Simulation summary

## MgCoGe (space group P4/nmm), (1 0 0) surface, 17.3 Å thick film
HISS results
DOS within ~0.2 eV of E_F: 0.331 states/eV per atom

## MnRh4NiGa2 (space group P4/mmm), neutral Ga vacancy (site 2 of 2), 32-atom cell
r2SCAN results
DOS within ~0.4 eV of E_F: 0.626 states/eV per atom
spin polarization ratio near the Fermi energy: 24.13 %
net μ_spin per cell: 26.37 μ_B
max. atomic spin moment m_s: 3.870 μ_B

## B2 CoAl (space group Pm-3m), Si substituting for Al, 1 in 16
r2SCAN+SOC results
DOS within ~0.4 eV of E_F: 0.518 states/eV per atom

## Mn2Ga2Si, (0001) thin film, film thickness ~10 Å, plane indexed on the ordered lattice, Pb replacing the outermost Ga atoms
HSE06 results
DOS within ~0.2 eV of E_F: 0.330 states/eV per atom
spin polarization ratio near the Fermi energy: -32.51 %
max. atomic spin moment m_s: 3.637 μ_B

## PdAu2In (space group I-4m2), (1 0 0) surface, 6.2 Å thick film
r2SCAN results
E_vac − E_F: 4.6 eV

## Sc3AlTe6 (space group R-3)
CAM-B3LYP results
remark: doubtful: it includes the strain energy of another functional's geometry
enthalpy of mixing ΔH_mix from the R-3 end members Sc2Te3 and Al2Te3: 32.15 meV/atom

## TiRh3 (space group Pm-3m), (111) surface, 11.0 Å film
PBEsol results
DOS within ~0.2 eV of E_F: 1.030 states/eV per atom

## Hf4Te3SeH4I4 (space group R3m)
PBE0-1/3 results
computed E_gap: 3.2 eV

## ferrous pyrophosphate (Fe2P2O7), (010) thin film, with a thickness of about 12 Å
PBEsol results
conduction band minimum below the vacuum level: 4.6 eV

## orthorhombic silver indium selenide, (1 0 0) surface, 7.3 Å thick film
r2SCAN+rVV10 results
surface energy per unit area: 0.4 J m-2

## Sb4Se3 (space group C2/m)
rev-vdW-DF2 results
DOS within ~0.4 eV of E_F: 0.143 states/eV per atom

## Ca5Ge3O (space group Fmmm)
r2SCAN results
DOS within ~0.4 eV of E_F: 0.521 states/eV per atom

## Ca5In2 (space group C2/c), neutral In vacancy, 28-atom host supercell, In-rich regime
PET-OMat-S (machine-learned potential) results
formation enthalpy: 2.0 eV

## ordered Hf1.5Zr0.5C (space group R-3m), substitutional vanadium impurity at the Hf site, site fraction 1/12
PET-OMat-S (machine-learned potential) results
ΔE_sub: 0.9 eV

## BaLaFeO4 (space group I4mm), (1 0 0) surface, 3.8 Å thick film
r2SCAN results
conduction band minimum below the vacuum level: 2.5 eV

## Sc4Sb3Te (space group Cmmm)
r2SCAN+SOC results
DOS within ~0.4 eV of E_F: 0.346 states/eV per atom

## Ti2AlO5 (space group Cmcm), (0 0 1) surface, 19.3 Å thick film
HSE06 results
remark: doubtful: it includes the strain energy of another functional's geometry
surface energy per unit area: 1.6 J m-2

## V2CrGaO6 (space group R3)
r2SCAN results
computed gap between the highest occupied and lowest unoccupied levels: 0.295 eV

## Na2AgI3 (space group C2/m)
PBEsol results
average volume per atom: 31 Å3/atom

## Pt2Cu4Al (space group Cm)
PBEsol results
DOS within ~0.4 eV of E_F: 0.402 states/eV per atom

## HoFe3BC (space group P6_3/mmc)
PBEsol results
heat of formation: -0.3 eV per atom

## chalcopyrite CdGeAs2 (space group I-42d), Ru substituting for Ge, 25% Ru
MN15 results
computed largest energy gap near the Fermi level: 1.946 eV
computed gap between the highest occupied and lowest unoccupied levels: 1.946 eV
observed: undoped CdGeAs2 (chalcopyrite, I-42d): band gap 0.55 eV

## Ca2LaSbO6 (space group P21/c), (001) surface, 12.3 Å film
HISS+SOC results
remark: doubtful: the cells may differ in a second way, such as a distortion that only some of them made, so their differences needn't come from the stated change
conduction band minimum below the vacuum level: 1.1 eV

## Pb3O4 (space group Pbam)
SevenNet-0 (machine-learned potential) results
heat of formation: -1.0 eV per atom
observed: Pb3O4 (tetragonal, P42/mbc): formation enthalpy -734.7 kJ/mol (298 K)

## HfRhAl (space group Pnma), (010) surface, 8.5 Å film
r2SCAN results
average nearest-neighbour interatomic distance: 2.549 Å
geometric slab thickness excluding atomic radii: 6.590 Å
smallest interatomic separation: 2.508 Å

## Ba2Pt3PdGa4 (space group C222)
PBEsol results
DOS within ~0.4 eV of E_F: 0.537 states/eV per atom

## MoPd9Ag2 (space group P4/mmm), neutral Pd vacancy (site 2 of 4), 24 atoms/cell
r2SCAN results
DOS within ~0.4 eV of E_F: 0.870 states/eV per atom

## RbLi2YCl6 (space group R-3)
PBEsol results
elastic tensor component C33: 24.12 GPa
elastic tensor component C44: 5.42 GPa
Poisson's ratio ν_H in the Hill approximation: 0.281
polycrystalline longitudinal elastic wave velocity v_l: 3.361 km s⁻¹
polycrystalline shear wave velocity: 1.854 km s⁻¹
Debye temperature (elastic): 201.6 K

## TaNb3Cr3 (space group P6mm)
PBEsol results
heat of formation: 0.0 eV per atom

## Hf3TiBi2P2 (space group P3m1), (11-20) surface, 3.8 Å film
r2SCAN results
average nearest-neighbour interatomic distance: 2.581 Å
geometric slab thickness excluding atomic radii: 3.531 Å
smallest interatomic separation: 2.402 Å

## Sr2ScRuO6 (space group C2/m)
PBEsol results
remark: not the ground state; doubtful: the moment doesn't fit the electron count, so bands are partly filled on this k-mesh
DOS within ~0.4 eV of E_F: 0.260 states/eV per atom
spin polarization ratio near the Fermi energy: 33.77 %
max. atomic spin moment m_s: 1.531 μ_B
observed: Sr2ScRuO6 (P21/c): ordered moment 1.97 μB (for Ru, 3 K, neutron powder diffraction)

## Sc2PBi (space group R-3m), substitutional Hf impurity at the Sc site, site fraction 1/14
optB88-vdW results
remark: doubtful: it includes the strain energy of another functional's geometry
ΔE_sub: 0.7 eV